DFT results

monoclinic HfTiS2Se2 [P2/m]
functional: rVV10
ΔEf: -1.37 eV/atom

Hg2OI [C2/c]
functional: PBE+D3(BJ)
ΔEf: -0.40 eV/atom

LiNb2O5 [Pmmn]
functional: MACE-MPA-0 (machine-learned potential)
ΔEf: -2.56 eV/atom

orthorhombic In3Al2As5 [Imm2]
functional: LDA
remark: doubtful: it includes the strain energy of another functional's geometry
ΔEf: -0.30 eV/atom

monoclinic YGaSc2Al2N6 [C2]
functional: LDA
remark: doubtful: it includes the strain energy of another functional's geometry
ΔEf: -1.55 eV/atom

Bi3Sb5S6Se6, two-dimensional (2D) nanosheet
functional: PET-OMat-S (machine-learned potential)
remark: doubtful: it includes the strain energy of another functional's geometry
ΔEf: -0.27 eV/atom

In3AlAsP2Sb [Ima2]
functional: LDA
ΔEf: -0.22 eV/atom

monoclinic Sn3SSe5 [Cm], two-dimensional (2D) nanosheet, 1 layer
functional: rev-vdW-DF2
remark: doubtful: it includes the strain energy of another functional's geometry
ΔEf: -0.30 eV/atom

rhombohedral CdSnPAs [R3m]
functional: PBE
remark: doubtful: it includes the strain energy of another functional's geometry
ΔEf: -0.03 eV/atom

monoclinic WMoTe4 [Pm], two-dimensional (2D) nanosheet, 1 layer
functional: PBE+D3(BJ)
ΔEf: -0.04 eV/atom

BiSbTe3 [R3m], sheet, 1 layer
functional: r²SCAN+rVV10
remark: doubtful: it includes the strain energy of another functional's geometry
ΔEf: -0.14 eV/atom

WTiO4 [Imm2]
functional: PBE
ΔEf: -2.30 eV/atom

HfZrSe2Te2 [P3m1]
functional: PBE+D3(BJ)
ΔEf: -1.09 eV/atom

Ca4Sb2Se [P-6m2]
functional: rSCAN
remark: doubtful: it includes the strain energy of another functional's geometry
ΔEf: -1.36 eV/atom

orthorhombic In3Al2P5 [Imm2]
functional: r2SCAN
remark: doubtful: it includes the strain energy of another functional's geometry
ΔEf: -0.52 eV/atom

Hf2Zr2S5Se3 [Cm]
functional: PBE+D3(BJ)
ΔEf: -1.55 eV/atom

triclinic Hf3SnGe2Si2O16 [P1]
functional: PBEsol
ΔEf: -2.56 eV/atom

monoclinic MgSnPb3Se3Te2 [Cm]
functional: PBE
ΔEf: -0.55 eV/atom

tetragonal Ta3B2 [P4/mbm]
functional: rSCAN
remark: doubtful: it includes the strain energy of another functional's geometry
ΔEf: -0.73 eV/atom

orthorhombic HfSi3O8 [Immm]
functional: r2SCAN
ΔEf: -2.99 eV/atom

monoclinic MgSnO2 [P2_1/m]
functional: SevenNet-l3i5 (machine-learned potential)
remark: doubtful: it relaxed to a cell whose proportions differ from the given one's by over 8%
ΔEf: -1.80 eV/atom

orthorhombic SnGeO4 [Immm]
functional: r²SCAN+rVV10
ΔEf: -1.88 eV/atom

orthorhombic TaNb2C3 [Immm]
functional: PBE
ΔEf: -0.65 eV/atom

CaMg2 [P63/mmc]
functional: r2SCAN
ΔEf: -0.13 eV/atom
measured: formation enthalpy -39.4 kJ/mol, or -0.136 eV per atom (by acid solution calorimetry)

rhombohedral CdHgTe2 [R3m]
functional: rSCAN
remark: doubtful: it includes the strain energy of another functional's geometry
ΔEf: -0.37 eV/atom

monoclinic Li2GaAlO4 [C2/m]
functional: r2SCAN
remark: doubtful: it includes the strain energy of another functional's geometry
ΔEf: -2.60 eV/atom

Cu3TaSe3S [R3m]
functional: PBE
ΔEf: -0.55 eV/atom

SiAs, two-dimensional (2D) nanosheet
functional: PBE
ΔEf: -0.09 eV/atom

ZrTe5 [Cmcm]
functional: r²SCAN+D3(BJ)
ΔEf: -0.57 eV/atom

TaN [P-62m]
functional: PBEsol
ΔEf: -1.37 eV/atom
measured: TaN (hexagonal): formation enthalpy -251 kJ/mol (298 K)

In5GaSe6, two-dimensional (2D) nanosheet
functional: PBE
ΔEf: -0.53 eV/atom

monoclinic Li4H8O4IBr2Cl [Pm]
functional: LDA
remark: doubtful: it includes the strain energy of another functional's geometry
ΔEf: -1.51 eV/atom